Calculated properties

With r2SCAN+rVV10, we obtain for cubic Sc₃InO (Pm3̄m, cubic) a computed band gap of 0.00 eV.

With DD-r2SCANH with spin-orbit coupling, we obtain for monoclinic LaPO₄ a computed band gap of 9.21 eV. In experiments on it, the optical gap is 8.0 eV (host exciton creation energy near 10 K).

With HSE06, we obtain for Ba6Ca2Ru3TaO18 (P3m1) a computed band gap of 2.55 eV.

Calculations on monoclinic IrAl₃₁Bi₁₆Sb₁₆ (C2, monoclinic) with HSE06 yield a computed band gap of 0.44 eV.

With r2SCANh, we obtain for In2Ge2O7 (Fd-3m) a computed band gap of 3.03 eV. In the lab, In2Ge2O7 (C2/m) shows a band gap of 4.43 eV.

With DD-RSH-CAM, we obtain for Ca4Al2Si2O11 (C2) a computed band gap of 8.38 eV.

Calculations on tetragonal AgGa₅Te₈ (P4̄2m, tetragonal) with evGW0 yield a computed band gap of 1.22 eV.

With HSE06, we obtain for orthorhombic Cd₂ZnTe₂Se (Imm2, orthorhombic) a computed band gap of 1.39 eV.